According to r²SCAN+D3(BJ)-ATM, Cs5CuAs2 [R-3m] has a cell volume per atom of 38.2 Å3/atom. According to DFT (PBEsol), Hf3ZrZn2In2 [I4mm] has a cell volume per atom of 19.1 Å3/atom. According to PET-MAD-S 1.6 (machine-learned potential), BaSe3 (barium triselenide) [#113] (at 1.5 GPa) has a cell volume per atom of 27.7 Å3/atom. Measurements on BaSe3 (P-421m) at ambient pressure find a volume of 28.15 Å³/atom (diffraction). At the optB88-vdW level, rhombohedral Ir3Te8 shows a cell volume per atom of 26.2 Å3/atom. According to TM, NiO (nickelous oxide) [#131] has a cell volume per atom of 9.8 Å3/atom. Experiment gives NiO (Fm-3m) a volume of 9.08 Å³/atom (diffraction). At the r2SCAN meta-GGA level, RuPdP [#216] shows a cell volume per atom of 14.3 Å3/atom. At the r²SCAN0 level, ordered Ga0.5Al0.5N [#123] (at 12 GPa) shows a cell volume per atom of 8.3 Å3/atom. According to r²SCAN+SOC, Tl2PdHgCl6 [#12] has a cell volume per atom of 29.0 Å3/atom. At the r2SCAN meta-GGA level, VAu [#129] (remark: doubtful) shows a cell volume per atom of 15.5 Å3/atom. At the r²SCAN+D3(BJ) level, hexagonal gallium monotelluride shows a cell volume per atom of 30.5 Å3/atom. As measured, GaTe (C2/m) has a volume of 29.94 Å³/atom (diffraction). At the PET-OMat-S (machine-learned potential) level, PbSiGe2 [Pmm2] shows a cell volume per atom of 27.3 Å3/atom. At the PET-OMAD-S (machine-learned potential) level, Pd2Ag2Ga [#69] shows a cell volume per atom of 15.2 Å3/atom. At the DFT (PBEsol) level, GaAlP2 [P-4m2] (-1.6% biaxial strain in the (110) plane) shows a cell volume per atom of 19.9 Å3/atom. At the HSE06 hybrid DFT level, MgPd5 [#65] (-1.2% (001) biaxial strain) shows a cell volume per atom of 15.0 Å3/atom. According to SevenNet-l3i5 (machine-learned potential), RbF2 [#139] (uniaxial strain ∥ [100]: +2%) has a cell volume per atom of 20.2 Å3/atom. At the DFT (PBEsol) level, SrHfO3 (strontium hafnium oxide) [#63] (-1.5% (001) biaxial strain) shows a cell volume per atom of 13.0 Å3/atom. According to r2SCAN meta-GGA, BaNi3Zn2 [#191] has a cell volume per atom of 16.2 Å3/atom. At the DFT (PBEsol) level, Pb3CdSn2S6 [#38] shows a cell volume per atom of 24.3 Å3/atom. At the DFT (PBEsol) level, Ta3Ag [Pm-3n] shows a cell volume per atom of 17.4 Å3/atom. At the r2SCAN meta-GGA level, BeCu2Cl4 [#121] shows a cell volume per atom of 20.1 Å3/atom. At the MACE-MPA-0 (machine-learned potential) level, SrNiSn2Ge [I4mm] shows a cell volume per atom of 23.4 Å3/atom. At the HSE06 hybrid DFT level, Pb3ZnS3Te [#6] shows a cell volume per atom of 32.5 Å3/atom. At the HISS level, Ba4MgSn [#123] shows a cell volume per atom of 49.4 Å3/atom. According to r²SCAN+D3(BJ)-ATM, KNaZnTe2 [#119] has a cell volume per atom of 30.7 Å3/atom.